First-principles data

Calculations on the (001) face of ordered Sn0.5Ge0.5O2 (P-421m) (6.1 Å thin film) with PBE0@PBE yield an ionization potential (IP) of 9.68 eV.
Calculations on a sheet of CoCl2 (P-3m1) (2 layers) with TPSS yield a maximum local spin moment of 2.544 μB.
Calculations on the (11-20) surface of InGaN2 (R-3m) (7.8 Å film) with optB88-vdW (remark: doubtful: it includes the strain energy of another functional's geometry) yield a surface energy of 1.57 J/m2.
With PBE, we obtain for ordered LiZnAs0.25P0.75 (P-43m) a formation enthalpy of -0.55 eV per atom.
In the lab, NaF (Fm-3m) shows an electronic permittivity of 1.74 (rocksalt, long-wavelength electronic) and a refractive index of 1.326 (single crystal, visible). With PBE, we obtain for rock-salt NaF (Fm-3m) a mean high-frequency relative permittivity of 1.863, a zero-frequency electronic refractive index (directional average) of 1.365 and an optical anisotropy Δn (n_e − n_o) of 0.000.
With PBEsol, we obtain for ordered Cd0.2Hg0.2Zn0.6S (R3m) an average volume per atom of 21.5 Å^3/atom.
With mBJ, we obtain for a Mn_Ru center in RuSbAs (Pmn21) (doped with 25% manganese, biaxially strained by -1% in the ordered crystal's own (010) plane) (remark: doubtful: the moment doesn't fit the electron count, so bands are partly filled on this k-mesh) a M_tot per cell of 2.833 μB and a maximum local spin moment of 2.697 μB.
Calculations on a two-dimensional crystal of Hf2ZrSeS5 with r2SCAN yield an EA of 5.15 eV.
With PET-MAD-S 1.6 (machine-learned potential), we obtain for the (11-20) surface of Sn4GeSeTe4 (R3m) (8.7 Å film) a surface energy of 0.21 J/m2.
Calculations on a neutral In vacancy (site 4 of 4) in In4AlP5 (Cm) (30-atom cell, from the pure elements) with SevenNet-0 (machine-learned potential) yield a defect formation energy of 2.62 eV.
Calculations on a two-dimensional crystal of ordered HfTe1.5S1.5 (biaxial strain ε_∥ = +1%) with PBEsol yield an a-axis length of 3.713 angstrom, a b-axis length of 5.962 angstrom and a distance between the outermost atomic planes of 6.419 angstrom.
With LDA, we obtain for a two-dimensional crystal of SnSb2Te4 (R-3m) (number of layers: 2) an ionization potential (IP) of 4.84 eV.
Measurements on ZrSi (Pnma) find a = 6.993, b = 3.784, c = 5.3 Å (powder, Debye-Scherrer XRD, on the paper's own axes). With PBEsol, we obtain for alpha-zirconium monosilicide (Pnma) (ε_biaxial = -1.6%, strain plane (001)) an a-axis length of 6.837 angstrom, a b-axis length of 3.715 angstrom and a cell parameter along the c axis of 5.317 angstrom.
Calculations on a Cl_S center (next to 3 V) in WVS4 (P-6m2) (1/16 substitution) with PBE+D3(BJ) yield a D(E) averaged from about 0.4 eV below to about 0.4 eV above E_F of 0.323 states/eV per atom.
Calculations on RuPt4 (I4/mmm) with PBEsol (remark: doubtful: it includes the strain energy of another functional's geometry) yield a formation enthalpy of 0.00 eV per atom.
With MACE-MPA-0 (machine-learned potential), we obtain for a neutral Se-on-S antisite (site 1 of 3) in NbWS3Se (P3m1) (24-atom cell, from the pure elements) (remark: doubtful: it includes the strain energy of another functional's geometry) a defect formation energy of 0.48 eV.